Calculated properties

| Crystal | Space group | System | experiment | Method | Remark | Result |
|---|---|---|---|---|---|---|
| InGeP | P6_3mc | - | - | optPBE-vdW | - | volume 24 Å³/atom |
| Pd-Au-In compound Pd6Au5In | P2/m | - | - | MACE-MPA-0 (machine-learned potential) | - | volume 17 Å³/atom |
| Co6Mn5Fe | C2/m | - | - | DFT (PBEsol) | doubtful | mean distance from the Co site to its 12 nearest neighbours 2.428 Å |
| h-WO3 | P6/mmm | shear strain of +2.25% between the [1-100] and [0001] directions | - | SOGGA | - | energy relative to the unstrained cell 1.430 meV/atom; shear stress 1.342 GPa |
| NaMnSi2O6 | C2/c | spins ferromagnetic | - | BLYP | - | largest spin moment on one atom 3.179 μB |
| InAl6P7 (indium aluminum phosphide) | R3m | +2% [11-20] uniaxial strain | - | TASK | - | mean electron mass 0.35 m_e |
| NaHSe | P4mm | - | - | N12 | - | extinction coefficient at 193 nm 1.405; long-wavelength refractive index (mean over directions) 1.711 |
| ilmenite-type ZnSiO3 | R-3 | +2% (10-10) biaxial strain | unstrained ZnSiO3 (C2/c): volume = 11.05 Å³/atom (diffraction) | HSE06 hybrid DFT | - | volume 9 Å³/atom |
| Sc-Ni-Ga-Al compound Sc3NiGa2Al3 | P-62m | - | - | SevenNet-l3i5 (machine-learned potential) | - | bulk modulus 93 GPa |
| BaSr2Ti3O9 (barium strontium titanium oxide) | P-3m1 | - | - | SevenNet-0 (machine-learned potential) | without LO-TO splitting | top optical phonon 756 cm-1 |
| Hf2CSe | P6_3/mmc | +1.6% (0001) biaxial strain | - | MGGAC | - | density of states within about 0.2 eV of the Fermi level 0.172 states/eV per atom |
| BaAgCuAs2 (barium silver copper arsenide) | P4/nmm | - | - | r2SCAN+rVV10+SOC | - | energy of formation -0.6 eV/atom |